Computed values

cubic Rb₂TeBr₆ by v2-sregTM → theoretical band gap 2.17 eV [expt.: band gap = 2.19 eV (experimental optical value tabulated in a review)]
Bi₂Au₃Rb₂Cs [R-3m] by DD-r2SCANH → theoretical band gap 1.69 eV
delafossite CuGaO2 [R-3m], +0.8% uniaxial strain along [0001] by DFT-LDA → theoretical band gap 1.12 eV [expt.: unstrained CuGaO2 (R-3m): band gap = 2.55 eV (powder, optical absorption)]
Ta₃Ti₂ [R-3m] by r2SCAN meta-GGA → density 12.03 g/cm³, mean distance to the nearest neighbour 2.812 Å, lattice constant a 4.621 Å, lattice constant c 14.30 Å, mean distance from the Ta site to its 8 nearest neighbours 2.841 Å